Benchmark for NaBaBO3 (C2/m)

Volume. Calculations give 13.41 Å³/atom with vdW-DF3-opt2, 13.48 Å³/atom with r²SCAN, 13.57 Å³/atom with HSE06, 13.55 Å³/atom with PBE0, 14.1 Å³/atom with SevenNet-0 (machine-learned potential), 13.22 Å³/atom with OFR2, 14.09 Å³/atom with SevenNet-l3i5 (machine-learned potential), 13.26 Å³/atom with r2SCAN+rVV10, 13.93 Å³/atom with PBE, 13.52 Å³/atom with the RPA on the volume (on PBEsol's orbitals), 13.36 Å³/atom with WC, 13.27 Å³/atom with r2SCAN+D3(BJ), 13.48 Å³/atom with rev-vdW-DF2 and 13.28 Å³/atom with PBEsol. Experiment gives 13.51 Å³/atom (diffraction) and 13.52 Å³/atom (296 K, diffraction).